{"formula": "Ag1 Ru1 Sr2 Zn6", "sg": "C2/m", "xc": "r2SCAN meta-GGA", "volume [Å³ per atom]": 22.0}
{"formula": "Ag3SO3F3", "sg": "R3", "xc": "AM05", "volume [Å³ per atom]": 16.1}
{"formula": "Ag9Pt", "sg": "Pmmm", "xc": "PET-MAD-S 1.6 (machine-learned potential)", "volume [Å³ per atom]": 17.2}
{"formula": "Cd2HgZn2Te5", "sg": "R3m", "xc": "GGA-PBEsol", "volume [Å³ per atom]": 31.7}
{"formula": "Be1 Mn1 S2", "sg": "I-42d", "xc": "r2SCAN meta-GGA", "volume [Å³ per atom]": 17.6}
{"formula": "Bi1 Ca2 Cu2 Sb1", "sg": "P-4m2", "xc": "SevenNet-0 (machine-learned potential)", "volume [Å³ per atom]": 24.3}
{"formula": "indium orthotantalate", "sg": "Pnc2", "xc": "r2SCAN meta-GGA", "volume [Å³ per atom]": 12.2, "observed": "InTaO4 (P2/c): volume = 11.98 Å³/atom (diffraction)"}
{"formula": "Ge1 Mg2 Se4", "sg": "Fd-3m", "case": "+1.5% isotropic strain within the (001) plane", "xc": "HSE06 hybrid DFT", "volume [Å³ per atom]": 23.0}
{"formula": "Au1 Pd1 Sb2", "sg": "P-3m1", "case": "under 1 GPa pressure", "xc": "GGA-PBEsol", "volume [Å³ per atom]": 21.5}
{"formula": "MgCdRh8Zn4Si2", "sg": "I4/mmm", "xc": "r2SCAN+D3(BJ)-ATM+SOC", "volume [Å³ per atom]": 13.5}
{"formula": "Al1 Ca2 Sn3 Zn4", "sg": "C222", "xc": "GGA-PBEsol", "volume [Å³ per atom]": 21.6}
{"formula": "IrGa4Al", "sg": "I4/mcm", "case": "-2.4% biaxial strain in the (001) plane", "xc": "r2SCAN meta-GGA", "volume [Å³ per atom]": 16.1}